| Compound | Space group | Case | Method | Remark | Result | experimental value |
|---|---|---|---|---|---|---|
| Sc₃In₂N₅ | R3̄m | -0.75% biaxial strain in the (0001) plane | HSE | - | calculated smallest direct gap 3.046 eV | - |
| scandium aluminate perovskite | - | - | mBJ | - | calculated smallest direct gap 5.806 eV | - |
| ScAl₃O₆ | Cm | on the lattice of GaAl3O6 | GGA-PBEsol | - | calculated smallest direct gap 3.855 eV | - |
| 2H-SiGe | - | - | r²SCAN | - | calculated smallest direct gap 0.781 eV | - |
| Sc2SeTe2 | - | sheet | HSEsol | - | calculated smallest direct gap 1.935 eV | - |
| HfSn₃O₈ | Pm | +0.8% uniaxial strain along [100] | PBE0 | - | calculated smallest direct gap 4.707 eV | - |
| gallium(II) sulfide (GaS) | - | sheet, +1.5% uniaxial strain in its plane, at right angles to a shortest lattice vector | GLLB-SC | - | calculated smallest direct gap 4.368 eV | - |
| Si₃TiO₈ | P4̄3m | - | PBE0 | - | calculated smallest direct gap 5.062 eV | - |
| ramsdellite manganese dioxide | - | - | DFT-LDA | - | calculated smallest direct gap 0.361 eV | MnO2 (P42/mnm): band gap = 0.26 eV (powder) |
| Sc2YN3 | I4/mmm | - | r²SCAN | - | calculated smallest direct gap 0.681 eV | - |
| Pb3ZrTi2O9 | P4mm | - | GGA-PBE | - | calculated smallest direct gap 2.868 eV | - |
| Zn₂Sc₂O₅ | P6₃/mmc | -2.25% biaxial strain in the (11-20) plane, other dimensions held | GGA-PBE | - | calculated smallest direct gap 2.569 eV | - |
| CdZnS₂ | P6₃mc | - | PBE0@PBE | - | calculated smallest direct gap 3.166 eV | - |
| barium titanate (BaTiO₃) | Pm3̄m | on the lattice of PbTiO3 | GW (G₀W₀@PBEsol) | - | calculated smallest direct gap 3.457 eV | unstrained BaTiO3 (Pm-3m): band gap = 3.41 eV (thermal gap from high-temperature equilibrium conductivity (above 600 C), conductivity minimum vs PO2) |
| Lu₂Si₃O₉ | P6₃/mcm | - | DFT-LDA | - | calculated smallest direct gap 4.545 eV | - |
| SnSiO4 | P21/c | at 8 GPa | HSE06@PBE | - | calculated smallest direct gap 4.346 eV | - |
| rutile-type nickel fluoride | - | +1.6% biaxial strain in the (001) plane | HSE | - | calculated smallest direct gap 5.941 eV; largest spin moment on one atom 1.785 μB | unstrained NiF2 (P42/mnm): band gap = 9.0 eV; unstrained NiF2 (rutile, P42/mnm): ordered moment = 2 μB (for Ni) |
| Li₄Cl₃Br | C2/m | -1.2% biaxial strain in the (010) plane | PBE0@PBE | - | calculated smallest direct gap 7.809 eV | - |
| yttrium orthoaluminate (YAlO₃) | R3̄c | +3.38% shear strain between [0001] and [1-100] | HSE06@PBE | - | calculated smallest direct gap 6.751 eV | - |
| W₂S₃Se | - | sheet, +0.5% uniaxial strain in its plane, at right angles to a shortest lattice vector | r²SCAN | - | calculated smallest direct gap 1.964 eV | - |
| GeSi₂ | P3m1 | - | GW (G₀W₀@PBE) | - | calculated smallest direct gap 1.871 eV | - |
| ScIn2GaO6 | P-6m2 | - | GW (G₀W₀@PBE) | - | calculated smallest direct gap 2.982 eV | - |
| SnPBr | P3m1 | at 1 GPa | HSE06@PBE | - | calculated smallest direct gap 1.762 eV | - |
| InScN2 | P3m1 | - | B3LYP | - | calculated smallest direct gap 3.284 eV | - |
| ScIn₃N₄ | Pm3̄m | -1.2% uniaxial strain along [111] | GGA-PBE | doubtful: the gap is so narrow that the bands may be crossed or inverted | calculated smallest direct gap 0.465 eV | - |
| InGaO3 | R-3 | - | GW (G₀W₀@PBE) | - | calculated smallest direct gap 3.280 eV | InGaO3 (β-Ga2O3 type, C2/m): band gap = 3.3 eV (approximate) |
| Mg₃ZnO₄ | R3̄m | - | HSE | - | calculated smallest direct gap 4.910 eV | - |
| AgInAsCl | P3m1 | - | HSE06@PBE | - | calculated smallest direct gap 1.020 eV | - |
| Zn₂STe | P3m1 | at 1 GPa | PBE+D3(BJ) | - | calculated smallest direct gap 0.260 eV | - |
| CdZn₃O₄ | P3m1 | - | HSE06@PBE | - | calculated smallest direct gap 1.729 eV | CdZn3O4 (alloy, P63mc): band gap = 2.46 eV (film, near-band-edge luminescence) |
| MgZnO₂ | Cm | +1.5% biaxial strain in the (001) plane | mBJ | - | calculated smallest direct gap 3.703 eV | MgZnO2 (alloy, P63mc): band gap = 4.5 eV (film) |
| InAlSb₂ | P3m1 | on the lattice of InGaSb2 | revPBE | doubtful: the gap is so narrow that the bands may be crossed or inverted | calculated smallest direct gap 0.041 eV | - |